Calculations on a neutral Y-on-Ga antisite (site 2 of 2) in GaY2N3 (P3m1) (36-atom cell) with HSE06@PBE yield a calculated largest Eg near the Fermi energy of 1.929 eV and a calculated E_gap (HOMO-LUMO) of 1.929 eV. Calculations on a substitutional carbon impurity at the nitrogen site (CN) (site 1 of 8) in SiGe5N8 (No. 6) (1 in 16) with PBE0@PBE yield a calculated largest Eg near the Fermi energy of 2.599 eV, a calculated E_gap (HOMO-LUMO) of 2.599 eV, a total spin moment per cell of 1 Bohr magnetons and a highest spin moment of any atom of 0.241 Bohr magnetons. With HSE03, we obtain for GeSi11 (No. 8) a calculated largest Eg near the Fermi energy of 0.892 eV and a calculated E_gap (HOMO-LUMO) of 0.892 eV. With PBE0@PBE, we obtain for a neutral sulfur vacancy (VS) (site 4 of 5) in Hg2Zn3S5 (No. 8) (30-atom cell) a calculated largest Eg near the Fermi energy of 2.072 eV and a calculated E_gap (HOMO-LUMO) of 2.072 eV. With PBE, we obtain for N substituting for O (site 2 of 2) in BaZrO3 (I4/mcm) (16.7% N) a calculated largest Eg near the Fermi energy of 1.796 eV and a calculated E_gap (HOMO-LUMO) of 0.000 eV. As measured, undoped BaZrO3 (Pm-3m) has a band gap of 4.93 eV (powder, diffuse reflectance). Calculations on a neutral indium vacancy (VIn) in CdInAlO4 (No. 160) (28-atom cell) with PBEsol0 yield a calculated largest Eg near the Fermi energy of 1.195 eV, a calculated E_gap (HOMO-LUMO) of 0.966 eV, a total spin moment per cell of 3 Bohr magnetons and a highest spin moment of any atom of 0.555 Bohr magnetons. Calculations on a neutral oxygen vacancy (VO) (site 2 of 3) in Na4SnO3 (No. 1) (32-atom cell) with HSE06@PBE yield a calculated largest Eg near the Fermi energy of 1.476 eV and a calculated E_gap (HOMO-LUMO) of 0.966 eV. With r2SCAN, we obtain for Sc3YAl2N6 (No. 5) a calculated largest Eg near the Fermi energy of 1.324 eV and a calculated E_gap (HOMO-LUMO) of 1.324 eV. Calculations on a substitutional lithium impurity at the sodium site (LiNa) in soda niter (NaNO3) (1 in 8) with PBEsol yield a calculated largest Eg near the Fermi energy of 2.990 eV and a calculated E_gap (HOMO-LUMO) of 2.990 eV. With PBE+D2, we obtain for Mg3H4O5 (No. 164) a calculated largest Eg near the Fermi energy of 4.133 eV and a calculated E_gap (HOMO-LUMO) of 4.133 eV. With PBE, we obtain for a substitutional tin impurity at the aluminum site (SnAl) (site 2 of 5) in GaAl5N6 (No. 8) (1 in 10) a calculated largest Eg near the Fermi energy of 2.530 eV and a calculated E_gap (HOMO-LUMO) of 0.000 eV. With r2SCAN0, we obtain for a substitutional titanium impurity at the germanium site (TiGe) in argutite (GeO2) (1 in 8) a calculated largest Eg near the Fermi energy of 4.908 eV and a calculated E_gap (HOMO-LUMO) of 4.908 eV. Experiment gives undoped GeO2 (rutile, P42/mnm) a band gap of 4.68 eV (10 K, optical absorption). With LDA, we obtain for Si substituting for As (site 5 of 6) in GaB5As6 (Cm) (1 in 18) a calculated largest Eg near the Fermi energy of 0.258 eV and a calculated E_gap (HOMO-LUMO) of 0.000 eV. Calculations on a substitutional carbon impurity at the nitrogen site (CN) (site 1 of 8) in Sn3Ge3N8 (No. 6) (6.25% C) with HSE06@PBE yield a calculated largest Eg near the Fermi energy of 1.640 eV, a calculated E_gap (HOMO-LUMO) of 1.640 eV, a total spin moment per cell of 1 Bohr magnetons and a highest spin moment of any atom of 0.235 Bohr magnetons. With mBJ, we obtain for a substitutional germanium impurity at the arsenic site (GeAs) (next to 1 B) in Al2BAs3 (No. 156) (1 in 12) a calculated largest Eg near the Fermi energy of 0.343 eV and a calculated E_gap (HOMO-LUMO) of 0.000 eV. Calculations on neutral tin on the magnesium site (SnMg) (site 1 of 2) in Mg2SnSiN4 (No. 82) (32-atom cell) with HSE06@PBE yield a calculated largest Eg near the Fermi energy of 2.170 eV and a calculated E_gap (HOMO-LUMO) of 0.634 eV. Calculations on a neutral Cd vacancy in CdZnSe2 (Pmc21) (32-atom cell) with revPBE (remark: doubtful: the moment doesn't fit the electron count, so bands are partly filled on this k-mesh) yield a calculated largest Eg near the Fermi energy of 0.965 eV and a calculated E_gap (HOMO-LUMO) of 0.000 eV. As measured, undoped CdZnSe2 (alloy, F-43m) has a band gap of 2.1 eV (experimental value quoted from Adachi's 2009 compilation). Calculations on MgZn3S4 (No. 156) with PBEsol yield a calculated largest Eg near the Fermi energy of 2.255 eV and a calculated E_gap (HOMO-LUMO) of 2.255 eV. In experiments on Zn0.75Mg0.25S (alloy, P63mc), the band gap is 3.95 eV (film, 300 K, optical transmission). Calculations on Bi substituting for Ti in Hf2TiS6 (P-1) (1 in 4) with LDA yield a calculated largest Eg near the Fermi energy of 0.400 eV and a calculated E_gap (HOMO-LUMO) of 0.000 eV. With r2SCAN+rVV10, we obtain for a substitutional lead impurity at the aluminum site (PbAl) (site 3 of 3) in GaAl7As8 (No. 115) (1 in 14) a calculated largest Eg near the Fermi energy of 1.027 eV and a calculated E_gap (HOMO-LUMO) of 0.000 eV. Calculations on a substitutional gallium impurity at the aluminum site (GaAl) (next to 1 As and 3 P) in Al2PAs (No. 8) (under -3.6% of biaxial strain in the (11-20) plane ({110} on the underlying cubic axes), 1 in 18) with PBE yield a calculated largest Eg near the Fermi energy of 0.781 eV and a calculated E_gap (HOMO-LUMO) of 0.781 eV. With r2SCAN, we obtain for Se substituting for N (next to 1 Al and 3 In) in InAlN2 (R3m) (1 in 14) a calculated largest Eg near the Fermi energy of 0.968 eV and a calculated E_gap (HOMO-LUMO) of 0.000 eV. As measured, Al0.5In0.5N (alloy, wurtzite, P63mc) has an optical gap of 2.56 eV (film, sputtered on sapphire, degenerate n-type 10^20-10^21 cm-3, Burstein-Moss shifted). With HSE06@PBE, we obtain for KBiF6 (No. 132) (remark: doubtful) a calculated largest Eg near the Fermi energy of 5.226 eV. Calculations on In substituting for Zn (next to 1 S and 3 Se) in Zn2SSe (P3m1) (1 in 18) with HSE06 (remark: doubtful: the k-mesh, or the interpolation on it, may be too coarse) yield a calculated largest Eg near the Fermi energy of 1.889 eV.